First-principles data

Formula  Symmetry  Case  expt.  Method  Remark  Result
monoclinic GeSi₃O₈  C2/m  -  -  rev-vdW-DF2  -  calculated band gap 3.6 eV
orthorhombic AgBiSCl₂  Cmcm  -  a = 3.971, b = 13.712, c = 8.824 Å (orthorhombic Cmcm, X-ray diffraction, on the paper's own axes)  DFT (PBEsol)  -  lattice parameter a 3.979 Å; cell parameter along the b axis 13.57 Å; c 8.600 Å; mass density 6.006 g/cm³; mean NN distance 2.624 Å; shortest nearest-neighbor distance 2.412 Å
cubic NaMg₄Sc  F4̄3m  -  -  DFT (PBEsol)  -  DOS within ~0.4 eV of E_F 0.805 states/eV per atom
SrCaH4  Pmn21  (100) surface, 7.5 Å film  -  optB88-vdW  -  calculated band gap 3.3 eV
rhombohedral InGaZnO₄  R3m  (112̄0) face, 8.4 Å thin film  -  DFT (PBE)  -  conduction band minimum below the vacuum level 4.8 eV
orthorhombic BaPbSn₂O₆  Amm2  neutral oxygen vacancy (2-fold site), 30-atom simulation cell, with respect to the elemental phases  -  revPBE+D3(BJ)  doubtful: it includes the strain energy of another functional's geometry  E_f 3.2 eV
6H-ZnS  P63mc  (10-10) surface, 4.4 Å film  ZnS (phase not stated): ionisation energy = 7.5 eV (photothreshold)  HSE06@PBE  -  ionization potential 5.7 eV
BeZn2SSe2  P3m1  (11-20) surface, 9.5 Å film  -  r2SCAN+D4  -  conduction band minimum below the vacuum level 3.2 eV
Ge2TeSe  -  sheet  -  r2SCAN meta-GGA  -  calculated band gap 1.1 eV
D022 TaAl3  I4/mmm  -  -  DFT (PBEsol)  -  DOS within ~0.4 eV of E_F 0.189 states/eV per atom
cotunnite-type SrH₂  -  (001) face, 14.4 Å thin film  -  r2SCAN meta-GGA  -  calculated minimum direct energy gap 3.704 eV
Sn₃S₃TeSe₂  -  atomically thin sheet  -  HSE03  doubtful  ionization potential 6.5 eV
orthorhombic InAl₃  Pmmm  (110) face, 9.6 Å thin film  -  DFT (PBEsol)  doubtful  DOS within ~0.2 eV of E_F 0.338 states/eV per atom
hexagonal HfMoN₂  P6̄m2  (112̄0) face, 7.2 Å thin film  -  DFT (PBEsol)  -  specific surface energy 1.5 J m-2
cubic BaSrTi₂O₆  Fm3̄m  -  -  DFT (PBE)  -  mean atomic volume 13 A^3/atom
orthorhombic In₃Ga₂P₃As₂  Imm2  (100) face, 6.2 Å thin film  -  RPBE  -  ionization potential 4.9 eV
orthorhombic Mg₃CdH₈  Cmmm  -  -  SevenNet-0 (machine-learned potential)  -  mean atomic volume 10 A^3/atom
Ta2PdSe6  C2/m  sheet, 1 layer  -  rev-vdW-DF2  -  DOS within ~0.2 eV of E_F 0.150 states/eV per atom
In2PSb  R3m  -  -  DFT (PBEsol)  doubtful  DOS within ~0.4 eV of E_F 0.066 states/eV per atom
Cu2InGaSe4  I-4  Ge substituting for Ga, 1 in 4  -  DFT (PBE)  -  lattice parameter a 5.794 Å; c 11.60 Å; average distance from the impurity site to the 4 nearest atoms 2.588 Å; relative change in volume per atom 0.880 %
tetragonal AlIn₂GaAs₄  P4̄2m  -  -  MS2  -  calculated band gap 0.7 eV
tetragonal Fe₂B  I4/mcm  neutral hydrogen in an interstitial position, supercell of 24 atoms  -  r2SCAN meta-GGA  -  DOS within ~0.4 eV of E_F 0.455 states/eV per atom; spin polarization ratio near the Fermi energy -35.41 %; total spin magnetic moment of the cell 34.75 μ_B; maximum local spin moment 2.334 μ_B
CrTiCN  R3m  W substituting for Ti, under +2% of biaxial strain in the (0001) plane, 25% W  -  DFT (PBEsol)  not the ground state  total spin magnetic moment of the cell 7.033 μ_B; maximum local spin moment 1.900 μ_B
orthorhombic MgGeP₂  Pna2₁  (010) face, 8.2 Å thin film  -  r2SCAN meta-GGA  -  conduction band minimum below the vacuum level 4.0 eV
Sn2GeSeTe2  P3m1  (11-20) surface, 6.5 Å film  -  DFT (PBE)  -  specific surface energy 0.3 J m-2
tetragonal GeSi₂N₄  I4̄2d  neutral nitrogen self-interstitial, supercell of 28 atoms  -  PBE+D3(BJ)  -  total spin magnetic moment of the cell 1 μ_B; maximum local spin moment 0.222 μ_B
trigonal InGaAlP₃  P3m1  neutral aluminum vacancy (site 2 of 2), 36-atom simulation cell, with respect to the elemental phases  -  PET-OMat-S (machine-learned potential)  -  E_f 4.8 eV
tetragonal PbTiO3  P4mm  Hf substituting for Ti, 1 in 6  -  DFT (PBEsol)  doubtful  c 4.154 Å
Al₃BN₄  -  atomically thin sheet  -  PBE+D3(BJ)  -  ionization potential 5.3 eV
hexagonal NbMoN₂  P6₃/mmc  (112̄0) face, 7.2 Å thin film  -  DFT (PBE)  -  calculated band gap 0.0 eV
WVSe2S2  -  sheet  -  DFT (PBEsol)  -  mean NN distance 2.387 Å; thickness between the outermost atoms 3.356 Å; lattice parameter a 3.210 Å; cell parameter along the b axis 5.561 Å; average nearest-neighbor distance around S (CN = 3) 2.355 Å; average nearest-neighbor distance around Se (CN = 3) 2.499 Å
Cd3ZnTe4  P-43m  -  -  DFT (PBEsol)  -  Γ-point frequency of the computational cell's topmost phonon branch 172.2 cm⁻¹